Simulation summary

crystal & case & method & result & measured \\
\hline
hexagonal boron nitride & (0001) plane strained biaxially by +0.75% & HSE06@PBE & calculated min. direct gap 4.747 eV & BN (hexagonal (h-BN), P63/mmc): smallest direct gap 6.4 eV (film, 300 K, photocurrent spectroscopy) \\
HfSSe & sheet & PBE & me* 0.39 m_0 & - \\